{"compound": "As1 In2 Pd3(100) slab", "space_group": "Cmc2_1, no. 36", "system": "slab thickness = 11.6 Å", "method": "HISS", "calculated VBM–CBM gap [eV]": 0.00}
{"compound": "Ag2 Br6 Ru1", "space_group": "R-3, no. 148", "system": "two-dimensional structure, 1-layer", "method": "PBEsol+DMFT", "highest long-lived on-site d-electron moment in the paramagnetic (PM) phase [Bohr magnetons]": 1.812, "maximum short-time (τ = 0) d-shell moment [Bohr magnetons]": 2.193}
{"compound": "In1 Pt3", "space_group": "P6_3/mmc, no. 194", "system": "neutral platinum vacancy defect, supercell of 24 atoms", "method": "TASK", "N(E) within ~0.4 eV of E_F [states/eV per atom]": 0.641}
{"compound": "Cu3 Ta1 Zn2", "space_group": "P4/mmm, no. 123", "system": "neutral antisite copper on the tantalum sublattice, supercell of 24 atoms", "method": "r2SCAN+SOC", "N(E) within ~0.4 eV of E_F [states/eV per atom]": 0.401}
{"compound": "Ag1 Cu1 Rb2 S4 Zn2", "space_group": "C2/m, no. 12", "method": "PBEsol", "remark": "doubtful", "reciprocal of the direction-averaged inverse hole effective mass [m₀]": 0.763}
{"compound": "Pt1 Sb5 Ti10", "space_group": "I422, no. 97", "system": "neutral antisite titanium on the antimony sublattice (next to 2 Pt and 8 Ti), supercell of 32 atoms", "method": "PBEsol", "N(E) within ~0.4 eV of E_F [states/eV per atom]": 0.998}
{"compound": "Al5 As3 N1 Sb1", "space_group": "Cm, no. 8", "system": "tellurium at the arsenic position (site 1 of 3), site fraction 1/18", "method": "HSE06", "calculated E_gap (HOMO-LUMO) [eV]": 0.000}
{"compound": "Mo3 Ta1 Ti2(11-20) slab", "space_group": "P3m1, no. 156", "system": "slab thickness = 6.8 Å", "method": "HSE06", "remark": "doubtful: it includes the strain energy of another functional's geometry", "surface energy γ [J m⁻²]": 2.64}
{"compound": "Co1 Ir2 Zn1(11-20) slab", "space_group": "R3m, no. 160", "system": "slab thickness = 5.4 Å", "method": "r2SCAN", "N(E) within ~0.2 eV of E_F [states/eV per atom]": 0.823, "spin polarisation in the vicinity of the Fermi level [%]": -28.12, "highest spin magnetic moment among all atomic sites [Bohr magnetons]": 2.190}
{"compound": "rock-salt AlAs", "space_group": "Fm-3m", "method": "rSCAN", "N(E) within ~0.4 eV of E_F [states/eV per atom]": 0.354}
{"compound": "Ba1 Mn1 O4 Sr1", "space_group": "I4mm, no. 107", "system": "iron at the manganese position, site fraction 1/4", "method": "r2SCAN+rVV10", "cell spin magnetic moment [Bohr magnetons]": 1, "highest spin magnetic moment among all atomic sites [Bohr magnetons]": 3.224}
{"compound": "Al2 As3 B3 Sb2(010) slab", "space_group": "Imm2, no. 44", "system": "slab thickness = 5.6 Å", "method": "r2SCAN", "mean nearest-neighbour distance [angstrom]": 2.194, "separation of the film's two opposite outermost atomic planes [angstrom]": 4.410, "minimum interatomic distance [angstrom]": 1.683}
{"compound": "Al2 Lu2 N1 Sc4", "space_group": "I4/mmm, no. 139", "method": "r2SCAN+SOC", "ΔE_f [eV/atom]": -0.73}
{"compound": "In3Se4", "space_group": "R-3m", "method": "rVV10", "ΔE_f [eV/atom]": -0.48}
{"compound": "Cd3ZnS3Te", "space_group": "P1", "method": "HSE06", "unit-cell parameter a [angstrom]": 4.184, "lattice constant b [angstrom]": 7.256, "unit cell dimension c [angstrom]": 8.092, "density ρ [g cm⁻³]": 4.941, "mean nearest-neighbour distance [angstrom]": 2.503, "average nearest-neighbor distance around Zn (CN = 4) [angstrom]": 2.484}
{"compound": "Mg2 Pd8 Pt3", "space_group": "P-1, no. 2", "method": "HSE06", "N(E) within ~0.4 eV of E_F [states/eV per atom]": 0.765}
{"compound": "Ca1 F12 Sb2", "space_group": "P-1, no. 2", "method": "r2SCAN+D3(BJ)", "atomic volume [Å³/atom]": 14.5}
{"compound": "Ga4 In2 S3 Te3", "space_group": "Cm, no. 8", "system": "two-dimensional structure, 1-layer", "method": "vdW-DF3-opt1", "calculated smallest direct gap [eV]": 1.344}
{"compound": "Co4 Ga5 Rh1(110) slab", "space_group": "P4/mmm, no. 123", "system": "slab thickness = 8.2 Å", "method": "LDA", "remark": "doubtful: it includes the strain energy of another functional's geometry", "surface energy γ [J m⁻²]": 1.92}
{"compound": "Co2 Ge3 Rh1 Sc3(010) slab", "space_group": "Amm2, no. 38", "system": "slab thickness = 5.5 Å", "method": "HSE06", "workfunction [eV]": 3.39}
{"compound": "Ba2PbF6", "space_group": "Immm", "system": "(100) surface, 4.3 Å film", "method": "r2SCAN", "ionisation energy [eV]": 6.29}
{"compound": "WCo2Pt", "space_group": "P4/mmm", "method": "PBEsol", "calculated VBM–CBM gap [eV]": 0.00}
{"compound": "La4 N2 O3", "space_group": "C2/m, no. 12", "method": "HSE06", "calculated smallest direct gap [eV]": 2.833}
{"compound": "chalcopyrite CuBSe2", "system": "iron at the copper position, site fraction 1/8", "method": "r2SCAN+rVV10", "energy of substitution [eV]": 0.79}
{"compound": "D022 niobium trialuminide", "space_group": "I4/mmm, no. 139", "system": "scandium at the aluminum position (site 2 of 2), site fraction 1/27", "method": "r2SCAN+SOC", "N(E) within ~0.4 eV of E_F [states/eV per atom]": 0.199}
{"compound": "Hg1 Pd1", "space_group": "P2_13, no. 198", "method": "SevenNet-l3i5 (machine-learned potential)", "atomic volume [Å³/atom]": 18.9, "experiment": "Hg1 Pd1 (P4/mmm): volume = 16.91 Å³/atom (diffraction)"}
{"compound": "C1 Si7(100) slab", "space_group": "I-42m, no. 121", "system": "slab thickness = 10.3 Å", "method": "r2SCAN", "surface energy γ [J m⁻²]": 1.87}
{"compound": "copper aluminum diselenide(11-20) slab", "space_group": "R3m, no. 160", "system": "slab thickness = 5.9 Å", "method": "r2SCAN", "mean nearest-neighbour distance [angstrom]": 2.338, "separation of the film's two opposite outermost atomic planes [angstrom]": 4.641, "minimum interatomic distance [angstrom]": 2.283}
{"compound": "Rh4 Sc1 Zn1 Zr2(11-20) slab", "space_group": "R-3m, no. 166", "system": "slab thickness = 4.5 Å", "method": "PBEsol", "N(E) within ~0.2 eV of E_F [states/eV per atom]": 0.500}
{"compound": "Ga1 Rh1 Sr2", "space_group": "R3m, no. 160", "method": "MGGAC", "calculated VBM–CBM gap [eV]": 0.00}
{"compound": "Co2 Ni3 Si10", "space_group": "I4/mmm, no. 139", "method": "MS1", "N(E) within ~0.4 eV of E_F [states/eV per atom]": 0.162}
{"compound": "Cu1 S2 Sc4 Se1", "space_group": "P2/m, no. 10", "method": "PBEsol", "atomic volume [Å³/atom]": 17.9}